Calculated properties

rhombohedral CGeSi6 (R3m, No. 160), uniaxially strained by +0.8% along [1-100] / PBEsol (remark: without LO-TO splitting) / ω_max(Γ) 734 cm^-1
tetragonal GeSi (P4_322, No. 95), uniaxially strained by +2.4% along [001] / PET-OMAD-S (machine-learned potential) / volume 21 Å³/atom
tetragonal CuLiO4Sr2 (P4/mmm, No. 123) / r²SCAN / lowest q = 0 optical phonon frequency ν_opt (minus sign if imaginary) 113.4 cm^-1
orthorhombic GeO8SiSr4 (F222, No. 22), +2.25% shear deformation between [100] and [001] / r²SCAN / lowest q = 0 optical phonon frequency ν_opt (minus sign if imaginary) 68.58 cm^-1
trigonal Br6Mo (P-31m, No. 162), at p = 3 GPa / HSE06+D3(BJ) / calculated bandgap energy 0.5 eV
K2ScSbTe3S (Pm) / PBEsol / calculated bandgap energy 1.4 eV
triclinic Br5Ca2ClLi2 (P1, No. 1) / PBEsol / calculated bandgap energy 4.8 eV
cubic AlMnNiPt (F-43m, No. 216) / PBEsol / formation enthalpy -0.5 eV/atom
chalcopyrite magnesium silicon arsenide, +1.5% equibiaxial strain in (001) / HSE06 / calculated bandgap energy 1.7 eV [experiment: unstrained MgSiAs2 (I-42d): optical gap = 1.83 eV (at an unstated temperature)]
rhombohedral AlAs4BIn2 (R3m, No. 160) / r²SCAN (remark: without LO-TO splitting) / ω_max(Γ) 627 cm^-1
tetragonal C2FeLaMo (I-4m2, No. 119) / LDA (remark: doubtful: it includes the strain energy of another functional's geometry) / energy of mixing ΔE_mix (reference states: LaFe2C2 and LaMo2C2, both in space group I4/mmm) 57.63 meV atom⁻¹
orthorhombic PSb3Y4 (Cmmm, No. 65) / LDA+U / electronic density of states near the Fermi level (within about 0.2 eV) 0.154 states/eV per atom
Ca4AsSbO (I4mm), +1.6% biaxial strain in the (100) plane, other dimensions held / PBEsol / calculated bandgap energy 1.0 eV
tetragonal SSeSr2 (P4/mmm, No. 123), -2.25% equibiaxial strain in (110), other strain components zero / RS-DDH / calculated bandgap energy 3.5 eV
monoclinic Bi2RbS4Tl (C2, No. 5) / DSH / calculated minimum direct band gap 2.037 eV
tetragonal Au2Ge2Y (I4/mmm, No. 139), at p = 3 GPa / r²SCAN / calculated bandgap energy 0.0 eV
monoclinic AlAs4GaInV (Pm, No. 6), uniaxially strained by +1.6% along [100] / r²SCAN / lowest q = 0 optical phonon frequency ν_opt (minus sign if imaginary) 45.90 cm^-1
rhombohedral Be2CdS5Zn2 (R3m, No. 160) / r2SCAN+SOC / formation enthalpy -1.0 eV/atom
Ag2Li2SrP2 (R-3m) / PBEsol / volume 18 Å³/atom
tetragonal AsGa4PSb2 (P-4m2, No. 115) / SevenNet-l3i5 (machine-learned potential) / formation enthalpy -0.2 eV/atom
Ti4C2SbP (P-6m2) / PBEsol / lowest q = 0 optical phonon frequency ν_opt (minus sign if imaginary) 94.72 cm^-1 / phonon-limited basal-plane resistivity at 300 K 31.66 μΩ-cm / phonon-limited electrical resistivity ρ_c at 300 K 77.98 μΩ-cm / EPC constant λ 0.477 / electronic mean free path ℓ at 300 K 4.205 nm
CuCrO2 (Cmcm), +3% uniaxial strain along [100], other dimensions held / PET-OMat-S (machine-learned potential) (remark: doubtful) / E_strained − E_unstrained 6.729 meV atom⁻¹ / axial stress under uniaxial loading (tensile positive) 6.357 GPa
tetragonal Au3V (P4/mmm, No. 123) / PET-MAD-S 1.6 (machine-learned potential) (remark: not the ground state) / single-crystal elastic constant C44 32.08 GPa / VRH Poisson's ratio 0.386 / polycrystalline longitudinal sound velocity 3.349 km s⁻¹ / transverse wave speed c_T in a polycrystalline solid 1.445 km s⁻¹ / Debye temperature (elastic) 190.5 K
hexagonal AlAu5 (P-62m, No. 189) / PET-OMat-S (machine-learned potential) / formation enthalpy -0.2 eV/atom
hexagonal GeSc2Te (P6_3/mmc, No. 194), uniaxially strained by +1.2% along [11-20] / LDA / electronic density of states near the Fermi level (within about 0.2 eV) 0.218 states/eV per atom
tetragonal KNaO (P4/nmm, No. 129) / r²SCAN / calculated bandgap energy 3.1 eV
cubic Fe2PbTi (Fm-3m, No. 225) / HSE06 / calculated minimum direct band gap 1.304 eV
orthorhombic GaIn4Sb5 (Imm2, No. 44) / r²SCAN (remark: without LO-TO splitting) / ω_max(Γ) 202 cm^-1
hexagonal KS2Tl (P-6m2, No. 187) / PET-OMat-S (machine-learned potential) / volume 31 Å³/atom
CdMgS2 (Pmn21), -1.2% uniaxial strain along [001] / r2SCAN-L / calculated bandgap energy 2.3 eV
fluorite-type strontium chloride (Fm-3m, No. 225) / GW (G₀W₀@PBE) / calculated minimum direct band gap 8.019 eV [experiment: band gap = 7.5 eV]
orthorhombic AlO4ScZn (Imma, No. 74) / G0W0+BSE / refractive index at 589 nm including excitonic effects 1.948